- Cs<sub>2</sub>Hf<sub>8</sub>NiBe<sub>7</sub>HgTe<sub>8</sub> [P1, triclinic]: r²SCAN+rVV10 area-weighted mean surface energy from the Wulff construction 0.64 J/m², area fraction of the dominant facet family in the Wulff shape 54 %, Wulff shape flatness 3.06, elongation ratio of the Wulff shape 1.02, sphericity of the equilibrium crystal shape 0.76, 5 nm particle formation energy -0.558 eV atom⁻¹
- InGa2O3N [R3m]: HSE calculated E<sub>g</sub>^dir 2.65 eV, calculated E<sub>gap</sub> with SO coupling 2.64 eV, crystal density 6.53 g cm⁻³, formation energy ΔE<sub>cp</sub> relative to the most competing phases 29 meV/atom
- CsRb3Cd4Cl12 [P-62c], no spin: r²SCAN+rVV10 volume per atom 28.0 Å³ per atom
- Pb<sub>3</sub>Bi<sub>24</sub>ThTe<sub>12</sub>Se<sub>12</sub>S<sub>4</sub> [Cm, monoclinic]: r²SCAN crystal density 7.61 g cm⁻³, formation energy ΔE<sub>cp</sub> relative to the most competing phases 49 meV/atom, crystal binding energy relative to isolated atoms 2.87 eV atom⁻¹, DOS at E<sub>F</sub> 0.19 per eV per atom
- B<sub>6</sub>P [R-3m, rhombohedral]: HSE06+D3 net magnetization 0.00 μB/atom
- LaTa<sub>3</sub>W<sub>3</sub>MoS<sub>14</sub> [P6<sub>3</sub>/m, hexagonal]: r²SCAN+rVV10 net magnetization 0.00 μB/atom
- BaZn<sub>3</sub>O<sub>4</sub> [P2<sub>1</sub>/m, monoclinic]: G0W0 from r²SCAN calculated QP gap at the G0W0 level 3.77 eV
- 2H-SiC [P6<sub>3</sub>mc, hexagonal]: r²SCAN effective hole mass m<sub>h</sub>* along the direction of smallest mass 1.12 m0, hole effective mass in the heaviest direction 1.42 m0, energy separation between the VBM and the opposite-spin valence band edge 0.00 eV, energy separation between the highest and second-highest valence bands at the VBM k-point 0.00 eV; vs experiment: SiC (4H, P63mc): hole mass 1 m_e (density-of-states)
- (102) FeAu surface [P4/nmm, tetragonal]: r²SCAN E<sub>surf</sub> 1.46 J/m²
- (20-1) BeB<sub>10</sub>C<sub>4</sub> surface [C2, monoclinic]: r²SCAN E<sub>surf</sub> 2.03 J/m²
- Ag<sub>3</sub>TaTe<sub>4</sub> [P-43m, cubic]: r²SCAN+rVV10 calculated E<sub>g</sub>^dir 1.82 eV
- HgMoO4 [Cmcm]: r²SCAN+U net magnetization 0.00 μB/atom
- ordered Ga<sub>0.5</sub>Al<sub>0.5</sub>As [P6<sub>3</sub>mc, hexagonal]: r²SCAN+rVV10 B<sub>0</sub> 76 GPa
- ScZrCo<sub>2</sub>Si<sub>2</sub> [P2<sub>1</sub>/m, monoclinic]: r²SCAN volume per atom 14.7 Å³ per atom
- Ti<sub>2</sub>MoTe<sub>2</sub>S<sub>4</sub> [P6<sub>3</sub>/mmc, hexagonal]: r²SCAN+rVV10 formation enthalpy -1.11 eV atom⁻¹
- cristobalite-type PON [I2<sub>1</sub>2<sub>1</sub>2<sub>1</sub>, orthorhombic]: a fit to the RPA's screening (on r²SCAN's bands) reciprocal screening length 1.38 Å⁻¹
- ZnTe [Pa-3, cubic]: r²SCAN+rVV10 B<sub>0</sub> 50 GPa; vs experiment: ZnTe (F-43m): bulk modulus 51 GPa
- BiMg16Si7O31F [Cm]: r²SCAN0 volume per atom 9.7 Å³ per atom
- SrPbF<sub>4</sub> [P4/mmm, tetragonal]: G0W0 from r²SCAN (with r²SCAN's spin-orbit coupling added) calculated lowest direct energy gap at the G0W0 level including spin–orbit interaction 7.62 eV, lowest direct bandgap relative to the fundamental bandgap (one-shot GW with spin-orbit interaction) 0.83 eV
- Sr<sub>2</sub>B<sub>2</sub>N<sub>3</sub>I [P2<sub>1</sub>, monoclinic]: r²SCAN+rVV10, with faces that a learned potential relaxed and DFT didn't 5 nm particle formation energy from slabs optimized with a machine learning potential rather than DFT -1.274 eV atom⁻¹
- NaGe30MoTe8Se24 [R3m], (11-20) surface: r²SCAN+rVV10 E<sub>surf</sub> 0.43 J/m²
- HgScIO<sub>6</sub> [P312, trigonal]: r²SCAN+rVV10 volume per atom 13.1 Å³ per atom
- BaRuO<sub>4</sub> [I4<sub>1</sub>/a, tetragonal]: r²SCAN largest atom-resolved magnetic moment 0.80 μB, μ<sub>0M</sub> 0.00 T, energy of the lowest non-ferromagnetic order relative to the ferromagnetic state -6 meV per magnetic atom
- Na4Mg2Sn6B9N9Se16 [P3m1]: r²SCAN+rVV10 formation enthalpy -1.01 eV atom⁻¹